DFT results

| compound | space group | system | theory | remark | result | expt. |
|---|---|---|---|---|---|---|
| tetragonal Hf₂Co | I4/mcm, No. 140 | - | DFT-HSE06 | - | bulk modulus B0 140 GPa | - |
| Cd5HgSe4Te2 | P3m1 | +4.5% uniaxial strain along [11-20], other dimensions held | DFT-HSE06 | - | computed direct band gap 0.452 eV; strain energy 12.47 meV/atom; uniaxial normal stress (compression negative) 2.766 GPa | - |
| orthorhombic Be₂Hg₂STe₃ | Pmm2, No. 25 | under biaxial strain of -3% in the (001) plane, other dimensions fixed | vdW-DF2 | - | strain energy 15.62 meV/atom; mean in-plane normal stress in the tension-positive convention -3.048 GPa | - |
| cubic Ca₄Co | Pm-3m, No. 221 | - | r2SCAN-L | - | density of states within about 0.4 eV of the Fermi energy 0.875 states/eV per atom | - |
| TaNi2 | Cmmm | - | AM05 | - | density of states within about 0.2 eV of the Fermi energy 1.204 states/eV per atom | - |
| orthorhombic HfVW₂ | Cmmm, No. 65 | - | MACE-MPA-0 (machine-learned potential) | without LO-TO splitting | highest-frequency Γ mode without LO–TO splitting 225 cm^-1 | - |
| monoclinic SbS₂ | C2/m, No. 12 | (001)-plane biaxial strain: +1% | r2SCAN+D3(BJ) | - | lattice parameter along the a axis 13.81 Å; length of lattice vector b 3.962 Å; unit cell dimension c 5.476 Å; mass density 4.367 g/cm^3; average nearest-neighbor distance ⟨dNN⟩ 2.318 Å; shortest S nearest-neighbour distance 2.062 Å | - |
| zinc-blende MgSe | - | (111)-plane biaxial strain: +2.25% | GW (G0W0@HSE06) | - | computed direct band gap 4.327 eV | unstrained MgSe (zincblende, F-43m): band gap 4.0 eV |
| tetragonal Nb₇Au | P4/mmm, No. 123 | at a pressure of 16 GPa | DFT-PBEsol | - | volume 16.2 Å³ per atom | - |
| monoclinic AgNCO | P2₁/m, No. 11 | (001)-plane biaxial strain: +1% | r2SCAN+D3(BJ) | - | lowest optical phonon frequency at Γ (imaginary shown as negative) 32.58 cm^-1 | - |
| monoclinic ZrTiO₄ | C2, No. 5 | (001)-plane biaxial strain: -3% | DFT-PBEsol | without LO-TO splitting | highest-frequency Γ mode without LO–TO splitting 702 cm^-1 | unstrained ZrTiO4 (zirconium titanate, Zr/Ti disordered, Pbcn): highest zone-centre phonon 790 cm⁻¹ (powder, Raman spectroscopy) |
| HfNb2Se6 | P-31m | - | DFT (LDA) | without LO-TO splitting | highest-frequency Γ mode without LO–TO splitting 279 cm^-1 | - |
| rhombohedral BaPdZnAl | R3m, No. 160 | - | rev-vdW-DF2 | - | formation energy from the elements -0.48 eV/atom | - |
| tetragonal Na₂ZnSiTe₄ | I-4, No. 82 | - | PET-OMat-S (machine-learned potential) | - | lowest optical phonon frequency at Γ (imaginary shown as negative) 45.25 cm^-1 | - |
| tetragonal Ba₂InO₄ | I4/mmm, No. 139 | - | DFT-PBEsol | without LO-TO splitting | highest-frequency Γ mode without LO–TO splitting 598 cm^-1 | - |
| MgTi2O4 | Fd-3m | +2% biaxial strain in the (110) plane | GFN1-xTB (tight binding) | - | lowest optical phonon frequency at Γ (imaginary shown as negative) 40.12 cm^-1 | - |
| trigonal HfTiSe₂Te₂ | P-3m1, No. 164 | - | rVV10 | - | density of states within about 0.2 eV of the Fermi energy 0.518 states/eV per atom | - |
| rhombohedral LuCuO₂ | R-3m, No. 166 | (10-10)-plane biaxial strain: -1% | r2SCAN+D3(BJ)-ATM | - | strain energy 2.721 meV/atom; mean in-plane normal stress in the tension-positive convention -3.063 GPa | - |
| rhombohedral Mg₂SnGeO₆ | R3, No. 146 | - | DFT-HSE06 | - | computed direct band gap 5.258 eV | - |
| rhombohedral CaCd₃ZnTe₅ | R3m, No. 160 | - | r2SCAN0 | - | computed direct band gap 2.700 eV | - |
| monoclinic HfW₄S₁₀ | C2/m, No. 12 | - | rVV10 | - | volume 19.6 Å³ per atom | - |
| trigonal Cd₄HgZnTe₆ | P3m1, No. 156 | - | Stillinger-Weber (force field) | - | volume 32.9 Å³ per atom | - |
| tetragonal Hf₂Mn | I4/mmm, No. 139 | using the Ta₂Mn cell parameters | DFT-PBEsol | without LO-TO splitting | highest-frequency Γ mode without LO–TO splitting 232 cm^-1 | - |
| orthorhombic Sr₂Cd₃O₅ | Cmmm, No. 65 | - | DFT-r2SCAN | - | density of states within about 0.2 eV of the Fermi energy 0.099 states/eV per atom | - |
| D019 WCo3 | P63/mmc | -1% uniaxial strain along [0001] | DFT-r2SCAN | - | density of states within about 0.2 eV of the Fermi energy 0.615 states/eV per atom; spin polarization ratio near the Fermi energy 18.74 %; maximum site-projected spin moment 0.675 Bohr magnetons; strain energy 1.661 meV/atom; uniaxial normal stress (compression negative) -3.769 GPa | - |
| tetragonal ZnIn₂SnN₄ | I-4, No. 82 | - | PET-OMAD-S (machine-learned potential) | - | volume 14.5 Å³ per atom | - |
| CaMgSe2 | R3m | - | DFT-PBEsol | - | electron effective mass m* 0.73 m₀ | - |
| monoclinic Lu₂CuAl₃ | Cm, No. 8 | - | rVV10 | doubtful: it includes the strain energy of another functional's geometry | formation energy from the elements -0.42 eV/atom | - |
| Sr3GeO5 | P-43m | on the lattice of Ba3GeO5 | HSE12 | - | computed direct band gap 3.922 eV | - |
| Hg2PCl2 | C2/m | - | DFT-r2SCAN | - | formation energy from the elements -0.59 eV/atom | - |
| monoclinic Sr₃CaAu₄P₄ | C2/m, No. 12 | - | DFT-r2SCAN | - | formation energy from the elements -1.04 eV/atom | - |
| rhombohedral Hf₂NSe | R3m, No. 160 | - | DFT-HSE06 | - | formation energy from the elements -1.37 eV/atom | - |